First-principles data

crystal; symmetry; case; functional; result; experiment
KSnF5; Cmcm; -; PBE; total magnetic moment per atom 0.0 μ_B/atom; -
Ta4B3C; Cmcm; -; PBE; total magnetic moment per atom 0.0 μ_B/atom; -
K3CrBr5F; Pm; -; r²SCAN+U; "maximum on-site magnetic moment 2.54 μB; magnetic polarization J 0.00 T; energy of the lowest non-ferromagnetic order relative to the ferromagnetic state -11 meV per magnetic atom"; -
Cr2CCl2; P-3m1; -; HSE06+D3; total magnetic moment per atom 0.0 μ_B/atom; -
Mg2ZrCl2F6; C2/m; -; r2SCAN; cell volume per atom 18 Å^3/atom; -
CaRh3SiB; P-6m2; -; r2SCAN; total magnetic moment per atom 0.0 μ_B/atom; -
potassium monoferrite; I-42d; -; r²SCAN+U; "maximum on-site magnetic moment 3.68 μB; magnetic polarization J 0.00 T; energy of the lowest non-ferromagnetic order relative to the ferromagnetic state -305 meV per magnetic atom"; KFeO2 (Pbca): ordered moment = 3.91 μB (for Fe)
W2TeSeS2; Pmn21; -; vdW-DF3-opt2; ΔHf -0.6 eV/atom; -
Ag3Cr2F12; C2/m; -; r²SCAN+U; cell volume per atom 20 Å^3/atom; -
LaZnPO; P4/nmm; -; r2SCAN; bulk elastic modulus 80 GPa; -
Mn3CP; Cmcm; -; r2SCAN; "maximum on-site magnetic moment 2.58 μB; magnetic polarization J 0.00 T; absolute DOS spin polarization at EF 0.0 %; energy of the lowest non-ferromagnetic order relative to the ferromagnetic state -18 meV per magnetic atom"; -
CoU6O14; R3; -; r²SCAN+U; total magnetic moment per atom 0.3 μ_B/atom; -
MnCuGe; F-43m; transition: Curie; PBE force theorem, Monte Carlo; magnetic ordering temperature TC (force theorem) 824 K; -
SrLaNbVO6; Pc; -; HSE06; "computed direct gap Eg^dir 2.05 eV; calculated density 6.07 g cm⁻³"; -
Na2CdS2; P21/c; -; r²SCAN+rVV10; computed bandgap 2.1 eV; -
potassium metagermanate; Cmc21; -; DD-r²SCANH with spin-orbit coupling; lowest direct band-to-band transition energy minus band gap in DD-r2SCANH 0.11 eV; -
PbF3; P42/mcm; -; r2SCAN; "G 8 GPa; Young's modulus (Y) 22 GPa"; -
MgFeSn2O6; P1; -; r²SCAN+U; "calculated density 5.97 g cm⁻³; energy relative to competing phases 19 meV/atom"; -
radium telluride; Fm-3m; -; r2SCAN; ΔHf -2.0 eV/atom; -
LiYbAs; P63/mmc; -; r2SCAN; cell volume per atom 20 Å^3/atom; -
LiCrGe2O6; C2/c; -; r²SCAN+U; computed direct gap Eg^dir 3.20 eV; -
Ru2As; Pnma; compare: mixture; PBEsol; "PBEsol equilibrium volume 13.68 Å^3/atom; E_f (PBEsol) -0.092 eV/atom"; -
Ni9O10; P-1; -; r²SCAN+U; calculated density 6.40 g cm⁻³; -
nickelous bromide; Pnnm; spin polarization neglected; r²SCAN+rVV10; "calculated density 4.80 g cm⁻³; atomisation energy per atom 2.97 eV/atom"; NiBr2 (R-3m): density = 5.098 g/cm³ (300 K), cohesive energy = 2.97 eV per atom
NaCaVO4; Cmcm; -; r2SCAN; "G 38 GPa; Young's modulus (Y) 97 GPa"; -
alpha-Sr2VO4; I4/mmm; -; HSE06; total magnetic moment per atom 0.0 μ_B/atom; -
NaLiCr2S4; Imma; -; PBE; computed direct gap Eg^dir 1.04 eV; -
MgMn4Te5; I-4; -; r²SCAN+rVV10; "maximum on-site magnetic moment 4.35 μB; magnetic polarization J 0.00 T; energy of the lowest non-ferromagnetic order relative to the ferromagnetic state -85 meV per magnetic atom"; -
Na2EuPt3P3; P-62m; -; r²SCAN+rVV10; calculated density 8.15 g cm⁻³; -
anhydrous cadmium sulfate; I41/amd; -; r2SCAN; "calculated density 4.77 g cm⁻³; energy relative to competing phases 39 meV/atom; atomisation energy per atom 4.06 eV/atom"; CdSO4 (Pmn21): density = 4.691 g/cm³ (given as specific gravity)
MgPd; P4/mmm; -; r2SCAN; "calculated density 6.93 g cm⁻³; energy relative to competing phases -79 meV/atom; atomisation energy per atom 3.62 eV/atom; density of states at the Fermi energy 0.33 per eV per atom"; -
Tl3MoCl5; P21/m; -; r²SCAN+U+rVV10; total magnetic moment per atom 0.0 μ_B/atom; -